Calculated properties

rev-vdW-DF2 gives the (010) surface of TiVSi4 (titanium vanadium silicide) in P2/c, #13 (film 16.9 angstroms in thickness) a work function of 4.16 eV. When RbH (Fm-3m) is measured, the band gap is 4.91 eV (powder, optical transmission). HSE06@PBE predicts that rock-salt rubidium hydride in Fm-3m, #225 has a calculated widest gap near the Fermi level of 3.874 eV and a calculated gap between filled and empty levels of 3.874 eV. PBE0@PBE predicts that the point defect Se_Te in ordered MoS1.5Te0.5 in P3m1, #156 (site fraction 1/4) has a calculated widest gap near the Fermi level of 1.486 eV and a calculated gap between filled and empty levels of 1.486 eV. PBEsol predicts that vanadium on the Ti site in ordered Hf0.75Ti0.25N in Pm-3m, #221 (site fraction 1/4) has a lattice constant a of 4.433 Å, a mean distance from the doped site to its 6 nearest neighbours of 2.216 Å and a change in volume per atom of -0.193 %. r2SCAN+D4 gives the (110) surface of MgAg2La in Fm-3m (10.1 Å film) (remark: doubtful: it includes the strain energy of another functional's geometry) a surface energy of 0.88 J/m². Measurements on PdCoO2 (R-3m) find a work function of 7.8 eV (single crystal, (0001) face, scanning tunnelling microscopy). PBEsol predicts that the (11-20) surface of PdCoO2 delafossite (film 8.4 angstroms in thickness) has a work function of 4.57 eV. MACE-MPA-0 (machine-learned potential) gives the Ta-Nb-Ru compound TaNb2Ru9 in P-3m1, #164 a bulk modulus of 254 GPa. PBE+D3(BJ) gives a neutral Pt-on-S antisite in Pt3SSe5 in P3m1 (36-atom cell, from the pure elements) a defect formation energy of 1.00 eV. When GaN (F-43m) is measured, the band gap is 3.3 eV (zincblende, low temperature). HSE06@PBE gives zinc-blende gallium mononitride a calculated band gap of 3.04 eV. LDA predicts that Fe3Co2Ni3 in P-4m2 has a density of states within about 0.4 eV of the Fermi level of 1.041 states/eV per atom, a spin polarisation near the Fermi level of -30.92 % and a largest spin moment on one atom of 2.552 μB. LDA gives the (11-20) surface of AlB3P2As2 in R3m, #160 (film 6.8 angstroms in thickness) a surface energy of 1.26 J/m². PBE+D3(BJ) predicts that Zn substituting for In in InGaSe2 in P-6m2 (1 in 8) (remark: doubtful: the moment doesn't fit the electron count, so bands are partly filled on this k-mesh) has a calculated widest gap near the Fermi level of 0.219 eV and a calculated gap between filled and empty levels of 0.000 eV. PBEsol gives the (10-10) surface of CsTlI2 in P-3m1 (13.5 Å film) an ionization potential of 5.57 eV. Experiment gives undoped GeS2 (phase not stated) a band gap of 3.4 eV. LDA predicts that the point defect Vac_S[0] in germanium disulphide in Ibam, #72 (36-atom supercell at -2.4% (001) epitaxial strain) has a calculated widest gap near the Fermi level of 0.979 eV and a calculated gap between filled and empty levels of 0.979 eV. LDA gives the point defect B_Ge in hexagonal germanium(IV) oxide (site fraction 1/9) a net spin moment of the cell of 1 μB and a largest spin moment on one atom of 0.234 μB. LDA predicts that K2PdBrCl3 in Amm2, #38 has a mean electron mass of 0.84 electron masses. MS2 gives Ge2SnSiO8 in Immm, #71 (remark: doubtful: it includes the strain energy of another functional's geometry) an energy of formation of -2.02 eV per atom. SCAN predicts that the point defect Ge_Sb in titanium diantimonide in I4/mcm, #140 (site fraction 1/16) has a density of states within about 0.4 eV of the Fermi level of 0.387 states/eV per atom. rev-vdW-DF2 gives the point defect Vac_Se[0] (site 1 of 4) in NbMoS2Se2 in P3m1, #156 (36-atom supercell) a density of states within about 0.4 eV of the Fermi level of 0.454 states/eV per atom. r2SCAN predicts that the (010) surface of ZrNb2CN2 in Immm, #71 (film 9.0 angstroms in thickness) has a surface energy of 1.46 J/m². HSE06 gives ordered Sn0.125Si0.875 in P-43m, #215 a calculated band gap of 0.75 eV. LDA gives the (11-20) surface of Na2PdC2 (sodium palladium carbide) in P-3m1, #164 (film 8.9 angstroms in thickness) an ionization potential of 4.03 eV. LDA+U predicts that the (001) surface of beta-iron tetraphosphide in C2/c, #15 (film 19.2 angstroms in thickness) (remark: doubtful: it includes the strain energy of another functional's geometry) has a surface energy of 1.25 J/m². LDA predicts that the (10-10) surface of NbSiC2 in P63mc (8.3 Å film) has a density of states within about 0.2 eV of the Fermi level of 0.338 states/eV per atom. rSCAN gives a sheet of boron nitride in Fmm2, #42 (3-layer) an ionization potential of 5.99 eV. PBEsol predicts that the (11-20) surface of TiHfCN in R3m, #160 (film 9.4 angstroms in thickness) has a surface energy of 3.42 J/m². r2SCAN predicts that a sheet of BiSbSeTe2 in P2/m, #10 (2-layer) has a calculated smallest direct gap of 0.700 eV. r2SCAN predicts that ordered TaAs0.5P0.5 in P-6m2, #187 has an energy of formation of -0.83 eV per atom. PBEsol predicts that the point defect Vac_Ge[0] (site 8 of 9) in ordered Sn0.25Ge0.75 in Cm, #8 (24-atom supercell) has a density of states within about 0.4 eV of the Fermi level of 0.257 states/eV per atom. r2SCAN gives the (100) surface of SiGe in Pnma (19.6 Å film, hydrogen-capped) an ionization potential of 4.43 eV. LDA gives the (11-20) surface of ordered Ga0.5Al0.5P in P3m1, #156 (film 5.7 angstroms in thickness) an electron affinity of 4.83 eV. r2SCAN predicts that ordered Sc0.75In0.25N in Pm-3m, #221 has an elastic Debye temperature of 748.7 K.